{"compound": "Br3FK2V", "space_group": "#71", "system": "using the K2VCl3F cell parameters", "method": "r²SCAN+D3(BJ)-ATM", "net spin moment [μB per atom]": 0.43}
{"compound": "NPdSr2Zn", "space_group": "#123", "method": "DFT (LDA)", "formation energy [eV/atom]": -0.53}
{"compound": "AuIn2Pt5", "space_group": "#139", "method": "r²SCAN+SOC", "formation energy [eV/atom]": -0.37}
{"compound": "BaI6KRbSr", "space_group": "#146", "method": "DFT-PBEsol", "harmonic average of the effective mass of holes over crystal directions [m_0]": 0.937, "Voigt–Reuss–Hill shear modulus [GPa]": 3.54, "aggregate Young's modulus Y (VRH) [GPa]": 9.76, "single-crystal elastic constant C11 [GPa]": 20.01, "single-crystal elastic constant C12 [GPa]": 13.50, "single-crystal elastic constant C13 [GPa]": 11.04}
{"compound": "Al3Cu2RhZr3", "space_group": "#189", "method": "DFT-PBEsol", "formation energy [eV/atom]": -0.60}
{"compound": "antiperovskite InNTi3", "system": "+2% biaxial strain in (001), no Poisson relaxation", "method": "DFT (r2SCAN)", "avg. NN distance rNN [angstrom]": 2.286, "minimum distance from N to its nearest neighbors [angstrom]": 2.091, "maximum first-shell bond length around nitrogen [angstrom]": 2.132}
{"compound": "tantalum monophosphide", "space_group": "#109", "system": "under uniaxial strain of -0.8% in the [110] direction", "method": "DFT (r2SCAN)", "remark": "without LO-TO splitting", "top zone-centre optical mode [cm⁻¹]": 412, "experimental value": "unstrained TaP (I41md): highest zone-centre phonon 411 cm⁻¹ (single crystal, Raman at room temperature)"}
{"compound": "CuScTe2", "space_group": "#122", "method": "DFT-PBEsol", "single-crystal elastic constant C13 [GPa]": 48.41, "single-crystal elastic constant C33 [GPa]": 56.20, "single-crystal elastic constant C44 [GPa]": 8.92, "ν (Hill average)": 0.441, "longitudinal acoustic velocity (polycrystalline average) [km s⁻¹]": 3.439, "isotropic aggregate VS [km s⁻¹]": 1.119}
{"compound": "CsLaSSe", "space_group": "#160", "method": "PET-OMat-S (machine-learned potential)", "Voigt–Reuss–Hill shear modulus [GPa]": 18.32, "aggregate Young's modulus Y (VRH) [GPa]": 46.33, "single-crystal elastic constant C11 [GPa]": 61.94, "single-crystal elastic constant C12 [GPa]": 19.64, "single-crystal elastic constant C13 [GPa]": 19.12, "single-crystal elastic constant C33 [GPa]": 55.49}
{"compound": "Ti2CuGe", "space_group": "P4/mmm", "method": "N12", "electronic DOS in a window of about ±0.2 eV centered on the Fermi energy [states/eV per atom]": 0.995, "⟨vF⟩ [10⁵ m/s]": 2.540}
{"compound": "calcium fluosilicate", "space_group": "#225", "method": "DD-r²SCANH", "theoretical bandgap energy [eV]": 14.33}
{"compound": "CdNSc3", "space_group": "#221", "method": "DFT-PBEsol", "frequency of the lowest Γ-point optical mode (negative values denote imaginary frequencies) [cm⁻¹]": 140.0}
{"compound": "AlCuMgTe4Zn", "space_group": "#82", "method": "EV93", "harmonic average of the effective mass of holes over crystal directions [m_0]": 0.438}
{"compound": "Mg4O5Zn", "space_group": "#71", "method": "B3LYP", "theoretical smallest valence-to-conduction band gap at the same k-point [eV]": 5.897}
{"compound": "IrPt3", "space_group": "#65", "method": "PET-OMat-S (machine-learned potential)", "mean atomic volume [Å³ per atom]": 15.3}
{"compound": "Al2GaZr", "space_group": "#139", "method": "HSEsol", "single-crystal elastic constant C13 [GPa]": 45.17, "single-crystal elastic constant C33 [GPa]": 231.4, "single-crystal elastic constant C44 [GPa]": 97.11, "ν (Hill average)": 0.184, "longitudinal acoustic velocity (polycrystalline average) [km s⁻¹]": 6.768, "isotropic aggregate VS [km s⁻¹]": 4.211}
{"compound": "Al4As2InP3", "space_group": "#160", "method": "DFT-PBEsol", "frequency of the lowest Γ-point optical mode (negative values denote imaginary frequencies) [cm⁻¹]": 47.18, "average electronic part of the relative permittivity": 9.280, "directionally averaged long-wavelength refractive index": 3.046, "linear birefringence (e-ray index minus o-ray index)": 0.018}
{"compound": "MnTe4Zn3", "space_group": "#111", "system": "(110) biaxial strain, ε = -1.6%", "method": "hybrid DFT (HSE06)", "perpendicular strain ε⊥ along the (110) normal [%]": 1.308}
{"compound": "Nb3Ni2Ta", "space_group": "#38", "system": "(100) biaxial strain, ε = -2.4%", "method": "DFT (r2SCAN)", "lattice parameter a [angstrom]": 3.710, "lattice constant b [angstrom]": 4.100, "unit cell dimension c [angstrom]": 12.03, "calculated density [g/cm^3]": 10.47, "avg. NN distance rNN [angstrom]": 2.613, "minimum distance from Ni to its nearest neighbors [angstrom]": 2.603}
{"compound": "CaSnF6", "space_group": "P312", "method": "DFT (LDA)", "low-frequency dielectric constant": 5.8}
{"compound": "HP-clinoenstatite magnesium metasilicate", "system": "(001) biaxial strain, ε = -0.75%", "method": "DFT (r2SCAN)", "frequency of the lowest Γ-point optical mode (negative values denote imaginary frequencies) [cm⁻¹]": 171.0}
{"compound": "OsPdAs", "space_group": "F-43m", "method": "optB88-vdW", "frequency of the lowest Γ-point optical mode (negative values denote imaginary frequencies) [cm⁻¹]": 178.1}
{"compound": "AgBaNaS4Sn", "space_group": "#82", "method": "DFT-PBEsol", "formation energy [eV/atom]": -1.01}
{"compound": "Ge3Si", "space_group": "#51", "system": "+3% biaxial strain in (010), no Poisson relaxation", "method": "rSCAN", "strain energy per atom [meV/atom]": 23.26, "mean in-plane stress (negative in compression) [GPa]": 5.230}
{"compound": "Sb2Si2TaV", "space_group": "#99", "method": "DFT (r2SCAN)", "electronic DOS in a window of about ±0.2 eV centered on the Fermi energy [states/eV per atom]": 0.203}
{"compound": "Ag2BiCl6Tl", "space_group": "#146", "system": "(0001) biaxial strain, ε = +3%", "method": "DFT (r2SCAN)", "lattice parameter a [angstrom]": 7.371, "unit cell dimension c [angstrom]": 18.31, "calculated density [g/cm^3]": 4.869, "avg. NN distance rNN [angstrom]": 2.724, "minimum distance from Cl to its nearest neighbors [angstrom]": 2.654, "maximum first-shell bond length around chlorine [angstrom]": 3.172}
{"compound": "potassium fluoride", "space_group": "#225", "system": "+1.6% biaxial strain in (111), no Poisson relaxation", "method": "hybrid DFT (HSE06)", "avg. NN distance rNN [angstrom]": 2.718, "minimum distance from F to its nearest neighbors [angstrom]": 2.718, "maximum first-shell bond length around fluorine [angstrom]": 2.718}
{"compound": "Hg2SeTe3Zn2", "space_group": "#115", "method": "rSCAN", "remark": "doubtful: it includes the strain energy of another functional's geometry", "formation energy [eV/atom]": -0.40}
{"compound": "LuNbGe4", "space_group": "Amm2", "method": "DFT-PBEsol", "remark": "doubtful: it relaxed to a cell whose proportions differ from the given one's by over 8%; without LO-TO splitting", "top zone-centre optical mode [cm⁻¹]": 242}
{"compound": "AlCr3", "space_group": "#223", "system": "using the Cr3Si cell parameters", "method": "MACE-MPA-0 (machine-learned potential)", "remark": "without LO-TO splitting", "top zone-centre optical mode [cm⁻¹]": 446}
{"compound": "Au2CuNi", "space_group": "#47", "method": "DFT-PBEsol", "remark": "doubtful: it relaxed to a cell whose proportions differ from the given one's by over 8%; without LO-TO splitting", "top zone-centre optical mode [cm⁻¹]": 222}
{"compound": "Ba2O5Sc2", "space_group": "#123", "method": "DFT (r2SCAN)", "lattice parameter a [angstrom]": 4.143, "unit cell dimension c [angstrom]": 8.226, "calculated density [g/cm^3]": 5.227, "avg. NN distance rNN [angstrom]": 2.219}